Computed values

[r²SCAN] Cu8Ag16P8PoS31 [P1]: density = 4.74 g/cm³, energy above competing phases = 21 meV/atom, cohesive energy = 3.37 eV/atom
[r²SCAN] V3Si [P42/n], (110) surface: work function = 4.10 eV; vs experiment: V3Si (A15 (beta-tungsten structure), Pm-3n): work function = 4.4 eV ((001) face, previous measurement quoted)